Computed values

| Compound | Space group | System | Theory | Volume per atom [Å^3/atom] | experimental value |
|---|---|---|---|---|---|
| Li$_2$AgIn | No. 216 | - | PBEsol | 17.0 | volume = 17.74 Å³/atom (diffraction) |
| Pt$_2$NiSi | No. 69 | - | r2SCAN | 13.3 | - |
| CdSn$_3$Se$_4$ | No. 166 | R3m ordering, 12% unlike pairs | PBEsol | 25.3 | - |
| Ti$_2$NbTe$_4$ | No. 12 | ε$_{biax}$ = +0.75% in the (001) plane | PBEsol | 23.2 | - |